Pb₆Se₃TeS₂ [P2] by r²SCAN -> atomic volume 30 Å3/atom
Ga₃LuO₆ [Cm] by PBE -> atomic volume 12 Å3/atom
TlO₄I [F4̄3m] by PBE -> atomic volume 25 Å3/atom
PtInSn [P4/mmm] by PBEsol -> atomic volume 22 Å3/atom
disodium carbonate (Na₂CO₃) [C2/m], (010) biaxial strain, ε = +1% by PBE -> atomic volume 12 Å3/atom [experiment: unstrained Na2CO3 (C2/m): volume = 11.56 Å³/atom (295 K, diffraction)]
Ti₃Co₃Ge₂Si [P6̄] by PET-OMat-S (machine-learned potential) -> atomic volume 14 Å3/atom
ordered Cd₀.₅Hg₀.₅Se [P4̄m2], (001) biaxial strain, ε = +0.5% by SevenNet-l3i5+D3(BJ) (machine-learned potential) -> atomic volume 29 Å3/atom
CoNi₄Si₁₀ [R3̄m], ε_[0001] = -3%, uniaxial by GFN1-xTB (tight binding) -> atomic volume 14 Å3/atom
NbW2MoS8 [Pmm2], -1% biaxial strain in the (010) plane by GFN1-xTB (tight binding) -> atomic volume 17 Å3/atom
NbMoO₅ [Amm2], ε_[001] = -1.5%, uniaxial by PBE -> atomic volume 14 Å3/atom
zinc silicon diarsenide (ZnSiAs₂) [P3m1] by PBEsol -> atomic volume 22 Å3/atom
NbW₃Se₈ [Pmm2], (010) biaxial strain, ε = -2% by LDA -> atomic volume 19 Å3/atom
CaCu2P2 [I4/mmm] by PBE+D3(BJ) -> atomic volume 15 Å3/atom
silicon(IV) oxide (SiO₂) [I4/mmm], (001) biaxial strain, ε = +1% by non-SCC DFTB (tight binding) -> atomic volume 17 Å3/atom [experiment: unstrained SiO2 (P3221): volume = 12.56 Å³/atom (diffraction)]
Mg₆Zn₂CN [P4/mmm], (100) biaxial strain, ε = +0.8% by PET-OMat-S (machine-learned potential) -> atomic volume 17 Å3/atom
elemental silicon (Si) [C2/m], P = 10 GPa by PBE -> atomic volume 14 Å3/atom [experiment: Si (Fd-3m) at ambient pressure: volume = 20.02 Å³/atom (300 K, diffraction)]
PtRuGeSi [Pm] by SevenNet-l3i5 (machine-learned potential) -> atomic volume 15 Å3/atom
B₄Al₂P₅As [Pmm2] by PET-MAD-S 1.6 (machine-learned potential) -> atomic volume 15 Å3/atom
ordered W₀.₅Mo₀.₅O₃ [Fm3̄m] by MACE-MPA-0 (machine-learned potential) -> atomic volume 14 Å3/atom
hR6-calcium disilicide by PBEsol -> atomic volume 21 Å3/atom [experiment: CaSi2 (P-3m1): volume = 22.25 Å³/atom (diffraction)]
Ni₂InSb [Pmn2₁] by PET-OMAD-S (machine-learned potential) -> atomic volume 16 Å3/atom
pyrite-type cobalt ditelluride by PBEsol -> atomic volume 20 Å3/atom [experiment: CoTe2 (Pnnm): volume = 21.60 Å³/atom (diffraction)]
AuGaTe₂ [P3̄m1] by r²SCAN -> atomic volume 25 Å3/atom
ordered Mg₀.₂Zn₀.₈O [I4̄m2] by PBE -> atomic volume 12 Å3/atom